Calculated properties

| crystal | space group | case | theory | remark | result | experimental value |
|---|---|---|---|---|---|---|
| tetragonal RhV | P4/mmm | (1 0 1) face, d_slab = 4.3 Å | MACE-MPA-0 (machine-learned potential) | doubtful: the cells may differ in a second way, such as a distortion that only some of them made, so their differences needn't come from the stated change | surface energy σ 1.81 J m⁻² | - |
| cubic Y4O | Pm-3m | neutral yttrium monovacancy (VY) (12-fold site), Y-rich limit, 35-atom supercell | PET-MAD-S 1.6 (machine-learned potential) | - | formation enthalpy 1.26 eV | - |
| hexagonal Ga3PdSc2 | P63/mmc | - | SOGGA | doubtful: it includes the strain energy of another functional's geometry | E_f -0.76 eV/atom | - |
| hexagonal RuI3 (ruthenium(III) iodide) | P63/mcm | cobalt on the ruthenium site (CoRu), on 1 of 6 sublattice sites | HISS | - | cell spin magnetic moment 1 μB; max. atomic spin moment ms 0.887 μB | - |
| tetragonal ZnAgZr4 | P4/mmm | (1 1 0) face, d_slab = 9.2 Å | BEEF-vdW | doubtful: it includes the strain energy of another functional's geometry | surface energy σ 1.71 J m⁻² | - |
| tetragonal ZnMn2Zr3 | P4/mmm | (1 0 1) face, d_slab = 12.1 Å | DFT (PBEsol) | - | surface energy σ 2.02 J m⁻² | - |
| orthorhombic HgCu2GeS4 | Fmm2 | - | r2SCAN meta-GGA | - | mean atomic volume 19.9 Å³ per atom | HgCu2GeS4 (I-42m): volume 19.84 Å³/atom (diffraction) |
| tetragonal Zn2Co2Cr | I4/mmm | neutral zinc monovacancy (VZn), 25-atom simulation cell | DFT-LDA | - | near-Fermi-level density of states (DOS, window half-width ≈ 0.4 eV) 0.846 states/eV per atom | - |
| rhombohedral Au6BaGe | R-3m | - | r2SCAN meta-GGA | - | a-axis length 6.832 Å; c-axis length 13.51 Å; D_calc 12.69 g cm⁻³; mean distance to the closest neighbouring atom 2.657 Å; shortest interatomic contact 2.532 Å | - |
| monoclinic PtNbGe | P21/m | neutral platinum monovacancy (VPt) (next to 4 Ge), 36-atom supercell, referenced to the pure elements | HSE06 hybrid DFT | doubtful: it includes the strain energy of another functional's geometry | formation enthalpy 1.87 eV | - |
| tetragonal RuSrSi3 | I4mm | - | r2SCAN meta-GGA | - | mean atomic volume 18.2 Å³ per atom | - |
| 1T-tantalum disulfide | P-3m1 | indium on the tantalum site (InTa), on 1 of 9 sublattice sites | HSE06 hybrid DFT | - | near-Fermi-level density of states (DOS, window half-width ≈ 0.4 eV) 0.364 states/eV per atom | - |
| monoclinic Zr3Al2Zn3N8 | Cm | sulfur on the nitrogen site (SN) (site 5 of 6), on 1 of 16 sublattice sites | AK13 | - | calculated width of the largest electronic gap close to EF 1.766 eV; calculated occupied-unoccupied gap 0.000 eV | - |
| trigonal Al3Ga5N5P3 | P3m1 | indium on the gallium site (InGa) (site 4 of 5), on 1 of 15 sublattice sites | r2SCAN+SOC | - | near-Fermi-level density of states (DOS, window half-width ≈ 0.4 eV) 0.055 states/eV per atom | - |
| monoclinic Ni2Ru3Rh | Pm | - | DFT (PBEsol) | doubtful: it relaxed to a cell whose proportions differ from the given one's by over 8% | mean atomic volume 12.5 Å³ per atom | - |
| tetragonal ordered K0.5Na0.5MgBi | P4mm | neutral magnesium monovacancy (VMg), 24-atom simulation cell | r2SCAN meta-GGA | - | average outward displacement of the defect's nearest neighbors 0.000 Å; maximum atomic displacement in the host lattice 0.139 Å | - |
| tetragonal PdPt4FeP | P4/mmm | - | GAM | not the ground state | near-Fermi-level density of states (DOS, window half-width ≈ 0.4 eV) 0.623 states/eV per atom; near-EF spin polarization -61.16 %; max. atomic spin moment ms 3.528 μB | - |
| InAuMg | - | (110) film, roughly 9 Å in thickness, outermost Au sites occupied by Hg | DFT (PBEsol) | - | mean distance to the closest neighbouring atom 2.778 Å; vertical height h between the lowest and highest atoms 7.242 Å; distance from a substituent to the closest unsubstituted atom of the slab 2.829 Å | - |
| monoclinic P2WO8 | C2/m | silicon on the phosphorus site (SiP) (site 2 of 2), on 1 of 8 sublattice sites | DFT-LDA | doubtful: it includes the strain energy of another functional's geometry | ΔE_sub 0.21 eV | - |
| MoRu4Al3 | I4/mmm | neutral Mo vacancy, 32-atom cell | DFT (PBEsol) | doubtful | near-Fermi-level density of states (DOS, window half-width ≈ 0.4 eV) 0.666 states/eV per atom | - |
| HfZr2S3Se3 | R3 | sheet, 1 layer | HSE06+D3 | - | mean distance to the closest neighbouring atom 2.583 Å; vertical height h between the lowest and highest atoms 2.997 Å; a-axis length 6.424 Å | - |
| monoclinic Ge2Si2C | Cm | (0 1 0) face, d_slab = 7.2 Å | vdW-DF3-opt1 | doubtful: it includes the strain energy of another functional's geometry | surface energy σ 1.38 J m⁻² | - |
| monoclinic ordered VSnS2.5Se1.5 | Pm | arsenic on the selenium site (As_Se) (site 2 of 3), on 1 of 6 sublattice sites | rVV10 | - | ΔE_sub 0.72 eV | - |
| orthorhombic ordered Sn0.5Ge0.5PtO4 | Immm | - | DFT (PBEsol) | - | highest phonon frequency at q = 0 for the cell used in the calculation 783.9 cm⁻¹ | - |
| tetragonal Co2FeScC | P4/mmm | - | r2SCAN meta-GGA | - | near-Fermi-level density of states (DOS, window half-width ≈ 0.4 eV) 0.526 states/eV per atom; near-EF spin polarization 10.81 %; max. atomic spin moment ms 1.081 μB | - |
| tetragonal Ni2PtMo | I4/mmm | (1 0 0) face, d_slab = 9.3 Å | mBEEF | - | near-Fermi-level density of states (DOS, window half-width ≈ 0.2 eV) 0.913 states/eV per atom | - |
| orthorhombic PdNbSi | Pnma | platinum on the palladium site (PtPd), on 1 of 8 sublattice sites | r2SCAN+rVV10 | - | near-Fermi-level density of states (DOS, window half-width ≈ 0.4 eV) 0.521 states/eV per atom | - |
| Yb2Au2Pb | P4/mbm | As substituting for Pb, 1 in 6 | MACE-MPA-0 (machine-learned potential) | - | ΔE_sub 0.02 eV | - |
| hexagonal Mo2ZrN3 | P63/mcm | - | BLYP | - | near-Fermi-level density of states (DOS, window half-width ≈ 0.4 eV) 0.470 states/eV per atom | - |
| monoclinic TaBa2N3 | C2/c | carbon on the nitrogen site (CN) (site 1 of 4), on 1 of 12 sublattice sites | DFT (PBEsol) | - | cell spin magnetic moment 1 μB; max. atomic spin moment ms 0.306 μB | - |
| hexagonal Al3NiPt2Hf3 | P-62m | - | DFT (PBEsol) | - | minimum optical phonon frequency ω_min at the Γ point (imaginary modes negative) 102.3 cm⁻¹ | - |
| monoclinic HgK2Cl4 | C2/m | (0 0 1) face, d_slab = 13.8 Å | SCAN+rVV10 | - | EA 3.10 eV | - |